{"formula": "SnGeSeS", "sg": "P2₁/m, #11", "xc": "phonons at Γ and the response to a field (r²SCAN+rVV10)", "low-frequency dielectric constant used as input to AMSET": 23.3, "effective polar-optical-phonon (POP) energy [meV]": 27}
{"formula": "BaTiOF₄", "sg": "C2/c, #15", "xc": "r²SCANh", "calculated band gap [eV]": 4.7}
{"formula": "Be₂BPN₄", "sg": "Pmn2₁, #31", "xc": "hybrid DFT (HSE06)", "ΔH_f [eV per atom]": -1.1}
{"formula": "Al₅BO₅ (202̄1)", "sg": "P3, #143", "xc": "DFT (r2SCAN)", "remark": "may be polar", "surface energy per unit area [J m⁻²]": 1.6}
{"formula": "HfNiSi", "sg": "P6̄2m, #189", "xc": "Boltzmann equation in r²SCAN", "relative coherence contribution to the lattice thermal conductivity at 300 K (BTE, r2SCAN) [%]": 1.47, "mean relative phonon linewidth at 300 K (BTE, r2SCAN) [%]": 1.36}
{"formula": "LiCoAs", "sg": "P4/nmm, #129", "xc": "DFT (r2SCAN)", "net spin moment [μB/atom]": 0.0}
{"formula": "cubic ZrN", "xc": "DFT (r2SCAN)", "ρ_ph(300 K) along the best-conducting direction (r2SCAN) [micro-ohm cm]": 14.20, "ratio of the largest to the smallest principal resistivity calculated with r2SCAN": 1.00, "phonon contribution to the resistivity at 77 K (Ziman formula, r2SCAN meta-GGA) [micro-ohm cm]": 1.37, "r2SCAN phonon-limited TCR at 300 K [% per K]": 0.421, "Drude relaxation time at 300 K (r2SCAN) [fs]": 4.4, "ħω_p (r²SCAN) [eV]": 8.90, "expt.": "ZrN (Fm-3m): plasma energy = 8.07 eV (film, 295 K, Drude-Lorentz fit to published optical spectra)"}
{"formula": "Be₄PtTe₄", "sg": "P4̄3m, #215", "case": "temperature: 300", "xc": "Boltzmann equation in PET-MAD, on a structure that the potential relaxed and DFT didn't", "relative weight of the Wigner coherence term in κ_lat at 300 K (BTE with an ML interatomic potential) [%]": 7.85, "four-phonon scattering fraction for heat-carrying phonons at 300 K (BTE, MLIP) [%]": 15.6, "phonon mean free path at 50% cumulative lattice thermal conductivity at 300 K (BTE, machine-learning potential) [nm]": 9.1, "lattice thermal conductivity κ_a at 300 K (Boltzmann transport, ML potential) [W/mK]": 2.30, "lattice thermal conductivity κ_b at 300 K from BTE calculations with an ML potential [W/mK]": 2.30, "κ_L along c at 300 K (MLIP-BTE) [W/mK]": 2.30}
{"formula": "Sr₃Bi₂Br₂", "sg": "P4/nmm, #129", "xc": "r²SCAN+rVV10", "D_calc [g cm⁻³]": 5.74, "energy above the convex hull of competing phases [meV atom⁻¹]": 148, "atomisation energy per atom [eV per atom]": 3.46, "total density of states (TDOS) at E_F [per eV per atom]": 0.26}
{"formula": "Co₃AlO₆", "sg": "R3̄, #148", "xc": "DFT (r2SCAN)", "calculated band gap [eV]": 1.7}
{"formula": "GaTeCl", "sg": "Pnnm, #58", "xc": "the Wannier-Mott model (on r²SCAN's masses and permittivity)", "Wannier–Mott exciton Rydberg energy Ry* [eV]": 0.092, "exciton Bohr radius (Wannier-Mott model) [Å]": 13.9}
{"formula": "Cu₂ZnHfTe₄", "sg": "P4̄2m, #111", "xc": "DD-r²SCANH with spin-orbit coupling", "calculated band gap [eV]": 2.2}